DFT-HSE06 gives monoclinic LiLuO₂ (P2₁/c, monoclinic) a calculated VBM–CBM gap of 5.86 eV.
r2SCAN+U gives AlCr2VO6 (R3) a ρ_calc of 4.84 g/cm³ and a decomposition energy (negative if stable) of 21 meV atom⁻¹.
r2SCAN+U gives monoclinic Sr₂Co(BO₃)₂ (C2/m, monoclinic) a volume per atom of 11.4 Å³/atom.
r2SCAN+rVV10 predicts that NaPbBiTe3 (Imm2) has a magnetic moment per atom of 0.00 μ_B/atom.
PBEsol+DMFT at 600 K predicts that monoclinic Tl₂FeSe₂ (C2/m, monoclinic) (double counting: following, kelvin: 600) has a relative spectral weight of the magnetic ions at the poorer edge of that gap of 0.0 %.
DFT-r2SCAN gives rhombohedral Ba₂PCl (R-3m, rhombohedral) a calculated VBM–CBM gap of 1.45 eV.
r2SCAN+rVV10 predicts that Sr2GaTaO6 (I4/m) has a magnetic moment per atom of 0.00 μ_B/atom.
DFT-HSE06 gives rhombohedral Ba₂AcBiO₆ (R-3, rhombohedral) a calculated VBM–CBM gap of 3.56 eV.
r2SCAN+rVV10 gives monoclinic NbVO₃(OH) (Cc, monoclinic) a formation energy per atom of -2.41 eV/atom.
r2SCANh predicts that sulvanite-type Cu3TaS4 (P-43m) has a magnetic moment per atom of 0.00 μ_B/atom.
DFT-r2SCAN predicts that tetragonal CaMgIrH₅ (P4/nmm, tetragonal) has a formation energy per atom of -0.57 eV/atom.
DFT-PBE gives monoclinic CsFe₂O₃(OH) (P2₁, monoclinic) a formation energy per atom of -1.35 eV/atom.
DFT-r2SCAN gives orthorhombic MgNiSi (Ama2, orthorhombic) (NM calculation) a ρ_calc of 4.62 g/cm³, a cohesive energy per atom of 4.08 eV/atom and a density of states at the Fermi energy of 0.25 per eV per atom.
a Pourbaix diagram (r2SCAN, with tabulated energies of ions and oxides) gives orthorhombic NaTaO3 (Pnma) a max. dissolved or volatilized atom fraction (O and H not counted, pH 1, E = −0.7 to 0.7 V) of 50 %, a PBR based on oxygen-containing solid products at the largest decomposition driving force (pH 1, −0.7 to 0.7 V) of 0.0 and a maximum aqueous decomposition free energy ΔG_pbx between −0.7 and 0.7 V at pH 1 of 0.19 eV/atom.
r2SCAN+rVV10 with independent particles and HSE06's gap, where absorption reaches 1 per μm predicts that Eu2H3S3Cl (Pm) (gap: HSE06, wavelength: 589, thickness: 500) has a photon energy at which the absorption coefficient reaches 1 μm⁻¹ of 2.53 eV.
r2SCAN+U predicts that tetragonal LuUF₈ (P-4, tetragonal) (remark: the magnetic order is undecided) has a maximum local magnetic moment of 0.87 μB, a magnetisation μ_0M of 0.09 T and an energy change from FM to the most stable non-FM ordering of 0.0 meV per magnetic atom.